compound	symmetry	system	method	remark	highest-frequency Γ mode without LO–TO splitting [1/cm]	expt.
ScGa2AlN4	P3m1	-	DFT (PBEsol)	without LO-TO splitting	757	-
IrGaGe	F-43m	same cell size and shape as CoGaGe	SevenNet-l3i5 (machine-learned potential)	without LO-TO splitting	237	-
CdHgZn6Te8	P3m1	-	Stillinger-Weber (force field)	without LO-TO splitting	275	-
HfMoSn	I4/mmm	-	DFT (PBEsol)	without LO-TO splitting	236	-
YTaSbO	P4/nmm	-	SevenNet-l3i5 (machine-learned potential)	without LO-TO splitting	416	-
Sr2CaInC	P4/mmm	-	DFT (PBEsol)	without LO-TO splitting	300	-
titanium trialuminide (TiAl3)	Pm-3m	under an applied pressure of 12 GPa	hybrid DFT (HSE06)	without LO-TO splitting	410	-
SrIr2In2	I4/mmm	-	PET-OMat-S (machine-learned potential)	without LO-TO splitting	206	-
Rb2CaCl2I2	I4/mmm	-	DFT (r2SCAN)	without LO-TO splitting	277	-
ordered Ga0.75Al0.25Sb	Amm2	uniaxial ε_[001] = +2.4%, ε_⊥ = 0	hybrid DFT (HSE06)	without LO-TO splitting	320	-
IrRhZnAl	F-43m	-2.4% biaxial strain in the (110) plane	DFT (LDA)	without LO-TO splitting	374	-
NiAgCu3	R3m	-	DFT (PBEsol)	without LO-TO splitting	268	-
epsilon-indium(II) selenide	-	+1.5% [11-20] uniaxial strain	MACE-MPA-0+D3(BJ) (machine-learned potential)	without LO-TO splitting	221	unstrained InSe (P-6m2): highest zone-centre phonon = 226 cm⁻¹ (Raman scattering)
33R-carborundum	-	-	DFT (PBEsol)	without LO-TO splitting	944	SiC (3-layer polytype, F-43m): highest zone-centre phonon = 795 cm⁻¹ (Raman)
Pt3Cu2	R-3m	at 12 GPa	DFT (r2SCAN)	without LO-TO splitting	271	-
IrCo3GeSi3	R3	-	DFT (PBEsol)	without LO-TO splitting	409	-